At the DFT-LDA level, Ru (under uniaxial strain of +3% in the [0001] direction) shows a volume per atom of 13.3 Å³/atom. In the lab, unstrained Ru (P63/mmc) shows a volume of 13.57 Å³/atom (diffraction).
According to GGA-PBEsol, Mg4SeTe3 in #115 (remark: without LO-TO splitting) has a top zone-centre optical mode of 290 cm-1.